Computed values

When SnPb3S2SeTe (#107) is calculated with PET-MAD-S 1.6 (machine-learned potential), the volume per atom is 29.5 Å³/atom. We ran r2SCAN+D3(BJ) on MgHg2ZnO4 (#25) and found that its volume per atom is 13.0 Å³/atom. We ran rev-vdW-DF2 on SiBr4 (I-43m) (at 2 GPa) and found that its volume per atom is 32.2 Å³/atom. Experimentally, SiBr4 (P21/c) at ambient pressure has a volume of 33.91 Å³/atom (147 K, diffraction). We ran PET-MAD-S 1.6 (machine-learned potential) on YAgSe2 (C2/m) (-1.5% biaxial strain in the (100) plane) and found that its volume per atom is 25.7 Å³/atom. We ran HISS on AuGa (#62) (remark: doubtful: it relaxed to a cell whose proportions differ from the given one's by over 8%) and found that its volume per atom is 17.5 Å³/atom. When it is measured, the volume is 17.14 Å³/atom (diffraction). We ran WC on CdGeAs2 (#40) and found that its volume per atom is 25.4 Å³/atom. When BaMg2Au2 (I4/mmm) (+0.75% uniaxial strain along [001]) is calculated with LDA, the volume per atom is 23.7 Å³/atom. We ran EAM (force field) on Pt4NiCu3 (#123) and found that its volume per atom is 12.7 Å³/atom. We ran vdW-DF3-opt1 on CdCN2 (#166) ((0001)-plane biaxial strain: -2.4%) and found that its volume per atom is 12.7 Å³/atom. In the lab, unstrained CdCN2 (R-3m) shows a volume of 13.10 Å³/atom (diffraction). We ran N12 on CsAuS (#63) and found that its volume per atom is 34.4 Å³/atom. When HfZr2N (#65) is calculated with mBEEF, the volume per atom is 17.5 Å³/atom. We ran HSE06 on Ag2CuPO4 (P1) (-0.8% uniaxial strain along [001]) and found that its volume per atom is 13.2 Å³/atom. We ran GFN1-xTB (tight binding) on Pd8Te (#139) and found that its volume per atom is 15.7 Å³/atom. When NbMoWReSe8 (#25) ((010)-plane biaxial strain: +0.75%) is calculated with r2SCAN+D3(BJ), the volume per atom is 20.8 Å³/atom. When SrZnTi2N4 (#99) is calculated with MACE-MPA-0+D3(BJ) (machine-learned potential), the volume per atom is 13.2 Å³/atom. When Zr5S4 (#87) ((001)-plane biaxial strain: +0.75%) is calculated with r2SCAN, the volume per atom is 20.8 Å³/atom. When CsTlRuH6 (#216) is calculated with PBEsol, the volume per atom is 12.8 Å³/atom. When Ti2Sn (#194) (+3% uniaxial deformation along [11-20]) is calculated with r2SCAN, the volume per atom is 18.4 Å³/atom. When unstrained Ti2Sn (P63/mmc) is measured, the volume is 17.81 Å³/atom (diffraction). When Hf5Zr3N8 (P2/m) (-0.75% biaxial strain in the (001) plane) is calculated with MACE-MPA-0 (machine-learned potential), the volume per atom is 11.8 Å³/atom. When ScCuPb (P63mc) is calculated with HSE12, the volume per atom is 20.1 Å³/atom. We ran PBEsol on CaAu4In2 (#139) ((100)-plane biaxial strain: -2%) and found that its volume per atom is 19.8 Å³/atom. When Cu2HgSiSe4 (#121) is calculated with vdW-DF2, the volume per atom is 25.8 Å³/atom. We ran PBEsol on GaAl2As3 (P3m1) (+3.6% biaxial strain in the (0001) plane) and found that its volume per atom is 24.2 Å³/atom. When AuGaSTe (#9) is calculated with r2SCAN, the volume per atom is 26.3 Å³/atom. We ran r2SCAN+D3(BJ) on MgAs4S8 (#2) and found that its volume per atom is 22.5 Å³/atom. We ran MACE-MPA-0 (machine-learned potential) on LiMgPdSn-type MnFeCoGa and found that its volume per atom is 11.9 Å³/atom. When MgRuAl (Amm2) is calculated with vdW-DF-cx, the volume per atom is 14.9 Å³/atom. We ran optB86b-vdW on Pd5Ag2Te (#107) and found that its volume per atom is 16.5 Å³/atom. When GaSc2N3 (#63) ((100)-plane biaxial strain: +3%) is calculated with PET-OMAD-S+D3(BJ) (machine-learned potential), the volume per atom is 12.5 Å³/atom. We ran SevenNet-l3i5 (machine-learned potential) on Hf4Ir3Au (Pm) and found that its volume per atom is 18.6 Å³/atom. We ran rVV10 on Bi2CF2 (#164) and found that its volume per atom is 17.4 Å³/atom. We ran PBEsol on Sc4TiCd5 (P4/mmm) (+0.5% biaxial strain in the (110) plane) and found that its volume per atom is 20.7 Å³/atom.